Simulation summary

r2SCAN predicts that LaCeBr6 [P-6] has a magnetization M of 0.1 Bohr magnetons per atom.
rSCAN gives orthorhombic Ru₃VZr₂Si₃ [Amm2] ((001) plane strained biaxially by +2%) a magnetization M of 0.2 Bohr magnetons per atom.
r2SCAN+D3(BJ) predicts that VBrCl [Cm] (at 2 GPa) has a magnetization M of 0.0 Bohr magnetons per atom.
PBEsol gives W2VN3 [Immm] (remark: not the ground state) a magnetization M of 0.3 Bohr magnetons per atom.
PBEsol gives tetragonal FeSrO₂ [P4/mmm] (constrained to the CaFeO₂ lattice) a magnetization M of 0.8 Bohr magnetons per atom.
PBE gives tetragonal AlScGd₂O₆ [P4/mmm] a magnetization M of 1.4 Bohr magnetons per atom.
PBEsol gives KTiS2 [R-3m] a magnetization M of 0.0 Bohr magnetons per atom.
LDA gives MnGeN2 [P3m1] (+2% biaxial strain in the (0001) plane) (remark: not the ground state) a magnetization M of 0.6 Bohr magnetons per atom.
PBE predicts that hexagonal Sn₆Fe₆Zr [P6/mmm] has a magnetization M of 0.0 Bohr magnetons per atom.
PBE+U predicts that hexagonal Zn₂CoCs₃F₉ [P6₃/mmc] has a magnetization M of 0.2 Bohr magnetons per atom.
PBEsol predicts that tetragonal NbVO₄ [I4̄m2] ((001) plane strained biaxially by +1%) has a magnetization M of 0.3 Bohr magnetons per atom.
PBE predicts that tetragonal MnNaK₂F₆ [I4/mmm] (ε_biax = +2.4% in the (001) plane, all other strains zero) has a magnetization M of 0.4 Bohr magnetons per atom.
PBE+U gives orthorhombic VMoSr₄O₈ [Cmmm] a magnetization M of 0.2 Bohr magnetons per atom.
LDA gives B20 MnSi [P213] (-1.5% biaxial strain in the (001) plane) a magnetization M of 0.3 Bohr magnetons per atom. When unstrained MnSi (B20, P213) is measured, the saturation moment per atom is 0.2 μB (spontaneous moment per Mn; helimagnetic in zero field).
r2SCAN predicts that TlCrSi2O6 [C222] has a magnetization M of 0.0 Bohr magnetons per atom.
PBEsol gives NiAs-type CrTe [P63/mmc] (remark: not the ground state) a magnetization M of 0.0 Bohr magnetons per atom. In experiments on CrTe (P63/mmc), the saturation moment per atom is 1.2 μB (extrapolated to 0 K).
PBE+U predicts that rhombohedral VAgBa₃O₆ [R3̄c] has a magnetization M of 0.0 Bohr magnetons per atom.
r2SCAN gives A-site-ordered perovskite Co₂LaBaO₆ (remark: doubtful) a magnetization M of 0.5 Bohr magnetons per atom. As measured, Co2LaBaO6 (P4/mmm) has a saturation moment per atom of 0.4 μB (5 K, SQUID magnetometry).
PBE predicts that B2 ZnMn [Pm3̄m] ((001) plane strained biaxially by -2.4%) has a magnetization M of 0.0 Bohr magnetons per atom.
PBE predicts that LuYCo8C8 [P-4m2] has a magnetization M of 0.0 Bohr magnetons per atom.
LDA+U predicts that rhombohedral Bi₂CoGeO₆ [R3] has a magnetization M of 0.3 Bohr magnetons per atom.
revPBE predicts that orthorhombic Co₅Fe₆V [Cmmm] (remark: doubtful) has a magnetization M of 1.9 Bohr magnetons per atom.
PBE predicts that rhombohedral TaTiO₄ [R3̄m] has a magnetization M of 0.2 Bohr magnetons per atom.
LDA predicts that hexagonal Mn₂SrBaO₆ [P6̄m2] (remark: not the ground state) has a magnetization M of 0.6 Bohr magnetons per atom.
AM05 predicts that tetragonal barium manganese arsenide [I4/mmm] (AFM stacking of FM (110) layers) has a magnetization M of 0.0 Bohr magnetons per atom.
PBE predicts that schafarzikite (FeSb₂O₄) has a magnetization M of 0.6 Bohr magnetons per atom.
r2SCAN gives orthorhombic FeNiK₃O₄ [Cmcm] a magnetization M of 0.0 Bohr magnetons per atom.
RPBE predicts that Ni [Fm-3m] (-1.5% uniaxial strain along [110]) has a magnetization M of 0.7 Bohr magnetons per atom. Experiment gives unstrained Ni (Fm-3m) a saturation moment per atom of 0.605 μB (0 K, absolute saturation).
PBEsol gives CdCoO2 [Pmmm] (on the lattice of CdMnO2) a magnetization M of 0.0 Bohr magnetons per atom.
RPBE predicts that SrCo2CO [Fmmm] has a magnetization M of 0.0 Bohr magnetons per atom.
PBE+U predicts that rhombohedral PbMn₂LaO₆ [R32] has a magnetization M of 0.7 Bohr magnetons per atom. Experimentally, La0.5Pb0.5MnO3 (alloy, R-3c) has a saturation moment per atom of 0.63 μB (dc magnetometry).
WC gives CoAu3AgCd3 [P4mm] a magnetization M of 0.2 Bohr magnetons per atom.